cubic perovskite BaTiO3 ((001) in-plane biaxial strain of -1.2%) was studied in GW (G0W0@LDA), where its calculated smallest direct gap equals 3.272 eV. Experimentally, unstrained BaTiO3 (Pm-3m) has a band gap of 3.41 eV (thermal gap from high-temperature equilibrium conductivity (above 600 C), conductivity minimum vs PO2).
wurtzite CdSe [P6_3mc] (shear strain of +0.75% between the [11-20] and [1-100] directions) was studied in HSEsol, where its calculated smallest direct gap equals 1.590 eV. Experiment gives unstrained CdSe (hexagonal, P63mc) a band gap of 1.7 eV.
BaSrTi2O6 [Fm-3m] (-3% uniaxial strain along [001]) was studied in GLLB-SC, where its calculated smallest direct gap equals 3.707 eV. Measurements on BaSrTi2O6 (alloy, Pm-3m) find a smallest direct gap of 3.96 eV (film, optical transmittance).
Ge3In2O6 [I4/mmm] was studied in AM05, where its calculated smallest direct gap equals 0.971 eV.
Within HSE06 hybrid DFT, a freestanding sheet of MoSeTe (strained +1.5% along both in-plane axes) is found to have a calculated smallest direct gap of 1.652 eV.
YSc2N3 [Cmcm] (-1.5% uniaxial strain parallel to [010]) was studied in HSE06 hybrid DFT, where its calculated smallest direct gap equals 1.542 eV.
TiRuO3 [R3c] was studied in r2SCAN meta-GGA, where its calculated smallest direct gap equals 0.636 eV.
AlB3N4 [Pmm2] was studied in PBE+D3(BJ), where its calculated smallest direct gap equals 2.806 eV.
KLiTa2O6 [R3] was studied in HSE06 hybrid DFT, where its calculated smallest direct gap equals 4.349 eV.
YGa2AlN4 [P3m1] was studied in GGA-PBEsol, where its calculated smallest direct gap equals 2.042 eV.
Li4TiO4 [Cmcm] (+0.5% uniaxial strain along [001]) was studied in HSE03, where its calculated smallest direct gap equals 6.132 eV.
WMoSeTe3 [P3m1] was studied in DFT-LDA, where its calculated smallest direct gap equals 0.767 eV.
Na2Li2OSe [R-3m] (keeping the Na2Li2OTe lattice) was studied in HSE06@PBE, where its calculated smallest direct gap equals 2.002 eV.
Within GW (G0W0@PBE), MgTiO3 [P4mm] is found to have a calculated smallest direct gap of 5.073 eV. In the lab, MgTiO3 (geikielite, R-3) shows a band gap of 3.7 eV.
Within DFT-LDA, SnGeS2 [P4mm] is found to have a calculated smallest direct gap of 0.533 eV.
Sc2TaVO8 [I-4] was studied in rev-vdW-DF2, where its calculated smallest direct gap equals 2.485 eV.
pyrite-type ZnSe2 [Pa-3] was studied in HSEsol, where its calculated smallest direct gap equals 1.756 eV.
TiO2 [Fd-3m] was studied in PBE0, where its calculated smallest direct gap equals 5.686 eV. In the lab, TiO2 (anatase, I41/amd) shows a smallest direct gap of 3.5 eV.
Within HSE06@PBE, Ga3AlN4 [Cm] ((010) in-plane biaxial strain of -3%) is found to have a calculated smallest direct gap of 3.718 eV. In experiments on Ga3AlN4 (alloy, P63mc), the band gap is 3.95 eV (film, 106 nm, 300 K, spectroscopic ellipsometry).
A sheet of SnPbSSe (-0.75% biaxial strain in its plane) was studied in GLLB-SC, where its calculated smallest direct gap equals 2.281 eV.
Within HSE06@PBE, a freestanding sheet of WMoO6 (+1% in-plane uniaxial strain perpendicular to the shortest lattice vector) is found to have a calculated smallest direct gap of 4.090 eV.
Within GGA-PBE, La2ScAlO6 [P4/mmm] is found to have a calculated smallest direct gap of 2.927 eV.
A sheet of WSSe was studied in MS2, where its calculated smallest direct gap equals 1.668 eV.
β-Si3N4 was studied in r2SCAN meta-GGA, where its calculated smallest direct gap equals 5.205 eV. Experimentally, Si3N4 (c (cubic), Fd-3m) has a band gap of 4.8 eV.
Sc4InN5 [R-3m] (shear strain of +1.12% between the [0001] and [1-100] directions) was studied in GGA-PBE, where its calculated smallest direct gap equals 1.388 eV.
AlB5N6 [Amm2] was studied in GGA-PBE, where its calculated smallest direct gap equals 2.957 eV.
Zr3Ge3N8 [C2] was studied in B3LYP, where its calculated smallest direct gap equals 3.143 eV.
SrAl2TiO6 [R32] (keeping the SrAl2ZrO6 lattice) was studied in rSCAN, where its calculated smallest direct gap equals 2.130 eV.
Within PBE+D3(BJ), As2CO5 [Imm2] is found to have a calculated smallest direct gap of 0.799 eV.
Within PBE0@PBE, Zn2STe [P-4m2] is found to have a calculated smallest direct gap of 2.461 eV.
Within r2SCAN meta-GGA, tetragonal ZrO2 is found to have a calculated smallest direct gap of 4.710 eV. Measurements on ZrO2 (tetragonal, P42/nmc) find a smallest direct gap of 5.87 eV (film, nanostructure, 5 nm layers in Al2O3 nanolaminate, Al2O3 absorption subtracted, optical transmission and reflection).
PbSiO4 [I-4m2] was studied in WC (remark: doubtful: the gap is so narrow that the bands may be crossed or inverted), where its calculated smallest direct gap equals 0.773 eV.